Simulation summary

[r²SCAN] Cd2Sn2STe3 (space group P4mm) (remark: doubtful): absorption index k at 589 nm = 2.104
[r²SCAN] Co4Cu3 intermetallic (space group No. 139): net magnetic moment μ = 1.0 μB per atom
[HSE06] SrCu2GeSe4 (space group No. 121) (remark: doubtful: it includes the strain energy of another functional's geometry): E_f = -0.8 eV per atom
[r²SCAN] MnHgBr2 (manganese mercury bromide) (space group No. 12), on the lattice of MnHgCl2: maximum local spin moment = 4.433 μB
[r²SCAN] Sc2ZnCoGa4 (space group Amm2): mass density = 6.441 g/cm³, average nearest-neighbour interatomic distance = 2.536 Å, lattice constant a = 6.461 Å, unit cell dimension b = 4.064 Å, unit-cell edge length c = 9.683 Å, average of the 9 shortest interatomic distances from the Zn site = 2.645 Å
[r²SCAN] Mn2Fe3Ga4 (space group P-3m1), at 12 GPa: D(E) averaged from about 0.2 eV below to about 0.2 eV above EF = 0.436 states/eV per atom, degree of spin polarisation around EF = -14.79 %, maximum local spin moment = 3.283 μB
[GGA-PBEsol] Fe3Sn (space group Pm-3n): net magnetic moment μ = 1.8 μB per atom [measured: Fe3Sn (P63/mmc): saturation moment per atom = 1.7 μB (single crystal, 2 K, SQUID magnetometry)]
[GGA-PBEsol] KNbO3 (space group Pm-3m), -1% uniaxial strain along [001] (remark: doubtful: two programs disagree under PBEsol): absorption index k at 193 nm = 0.413